Simulation summary

r2SCAN meta-GGA predicts that MgO (Fm-3m) has a hole self-trapping energy of 0.33 eV and a depth of the hole polaron level of 1.12 eV. r2SCAN meta-GGA predicts that Ti3O13P3 (#11) has a volume per atom of 13.0 Å³/atom. r2SCAN meta-GGA gives Y2Ru2O7 (Fd-3m) (bands: r2scan) a W (frontier d-orbital bandwidth) of 2.01 eV, a largest hopping integral in the frontier d bands of 0.243 eV and a spread of the on-site energies of the frontier d orbitals of 0.22 eV. the Bethe-Salpeter equation (on r2SCAN's bands, from HSE06's gap) gives Zn2P2S6 (#148) (gap: HSE06) an excitation energy of the lowest bright exciton (using the HSE06 band gap) of 3.40 eV. r2SCAN meta-GGA predicts that AgNb15B16 (#35) has a K0 of 262 GPa. r2SCANh gives ordered Zr0.0625Ti0.9375O2 (#115) a volume per atom of 11.5 Å³/atom. r2SCAN+rVV10 gives a (103)-oriented surface of Pd2SrAs2 (#139) a surface energy of 0.83 J/m2. r2SCAN meta-GGA predicts that a (201)-oriented surface of Be2AuZr2 (#127) has a work function φ of 4.11 eV. r2SCAN+rVV10 predicts that Sn4CuPt2 (#166) has a net magnetic moment μ of 0.00 Bohr magnetons per atom. r2SCAN+D4 gives 3R-Nb2CS2 a net magnetic moment μ of 0.00 Bohr magnetons per atom. r2SCAN meta-GGA predicts that a (130)-oriented surface of LaPO (#63) has a surface energy of 0.71 J/m2. r2SCAN+rVV10 predicts that InTb3S (#62) has a density ρ of 7.97 g/cm3, an energy relative to the most stable decomposition products of 8 meV atom⁻¹ and a DOS at the Fermi level of 0.45 per eV per atom. r2SCAN meta-GGA gives IrCa3 (#62) a density ρ of 4.51 g/cm3, an energy relative to the most stable decomposition products of -10 meV atom⁻¹, a cohesive energy (E_coh) of 3.67 eV/atom and a DOS at the Fermi level of 0.43 per eV per atom. the study of doping limits (r2SCAN+rVV10, against HSE06's band edges) gives TiS3 (#11) an n-type doping limit (E_CBM − EF) of -0.96 eV and an EF − EV at the p-type doping limit of -0.62 eV. r2SCAN meta-GGA predicts that RhNiDy (#74) has an average formation energy E_f for a vacancy set of 1.46 eV. G₀W₀@r2SCAN (with r2SCAN's spin-orbit coupling added) predicts that InCd2AgS4 (#8) has a calculated G0W0+SOC direct band gap of 1.30 eV and a calculated G0W0+SOC direct–fundamental gap difference of 0.00 eV. r2SCAN+rVV10 predicts that Rh3LaGe2 (#191) has a density ρ of 9.47 g/cm3, an energy relative to the most stable decomposition products of 22 meV atom⁻¹, a cohesive energy (E_coh) of 5.86 eV/atom and a DOS at the Fermi level of 0.25 per eV per atom. r2SCAN+rVV10 gives the (001) surface of Y3CuGe2 (Pnma) a surface energy of 1.46 J/m2. HSE06 hybrid DFT predicts that chalcopyrite AlCuSe2 has a calculated lowest direct bandgap of 2.33 eV and a bandgap calculated with spin–orbit coupling (SOC) of 2.28 eV. Experimentally, it has a band gap of 2.71 eV (chalcopyrite) and a band gap of 2.6 eV. r2SCAN meta-GGA predicts that the (100) surface of Cs2SiB4O9 (C2) has a surface energy of 0.65 J/m2. r2SCAN meta-GGA gives ErIrSn (P-62m) a transport spin polarisation Pt (negative for minority spin) of 0.00 %, an ωp,min over all directions of 2.95 eV, a largest plasma energy ħω_p along any direction of 4.43 eV, a ρ0λ of 17.8 10⁻¹⁶ Ω m², a resistivity–mean free path product along the most favorable axis of 11.1 10⁻¹⁶ Ω m² and a ρ × λ (worst-case axis) of 25.5 10⁻¹⁶ Ω m². r2SCAN meta-GGA gives a (041)-oriented surface of Al5Ni3Hf2 (#36) (no spin) a surface energy of 2.01 J/m2. r2SCAN+U predicts that a (100)-oriented surface of NiGeO2 (#14) has a surface energy of 0.07 J/m2. r2SCAN meta-GGA predicts that Ga2Sr3O6 (#167) has a density ρ of 4.66 g/cm3, an energy relative to the most stable decomposition products of 22 meV atom⁻¹ and a cohesive energy (E_coh) of 5.20 eV/atom. DFT (PBEsol) predicts that La2Zn5Al (Amm2) has a K0 of 71 GPa. r2SCAN+rVV10 predicts that YLa5S8 (#82) has a volume per atom of 23.1 Å³/atom. r2SCAN meta-GGA predicts that Ni2Sb3Te (Pm) has a volume per atom of 21.6 Å³/atom. r2SCAN meta-GGA gives Cs3AuSi4 (Pmmn) a K0 of 20 GPa. r2SCAN, calibrated predicts that FeSc35Sb18P18 (#156) (element: Fe) has a Mössbauer isomer shift (IS) of iron-57 of 0.74 mm/s. HSE06 hybrid DFT gives tetragonal VPrO4 (#141) (remark: 4f levels left out) a calculated E_gap of 4.53 eV. Experimentally, VPrO4 (I41/amd) has a band gap of 3.06 eV (optical absorption). r2SCAN meta-GGA predicts that TiZr2N (#71) has a ΔEf of -1.04 eV/atom. r2SCAN+rVV10 predicts that a (10-1)-oriented surface of Ga5Hg4CsSe12 (#1) has a surface energy of 0.42 J/m2.